Computed values

1. ordered Mg0.25Zn0.75O in I222, no. 23, N_{O}, 1-in-16 doping, with -1.5% equibiaxial strain parallel to (100): LDA theoretical largest E_g near the Fermi energy 0.950 eV, theoretical E_gap (HOMO-LUMO) 0.000 eV; vs measured: Mg0.25Zn0.75O (alloy, wurtzite, P63mc): band gap = 3.8 eV (film, 300 K, optical absorption)
2. CdZnAl4O8 in F-43m, no. 216: r2SCAN theoretical largest E_g near the Fermi energy 3.923 eV, theoretical E_gap (HOMO-LUMO) 3.923 eV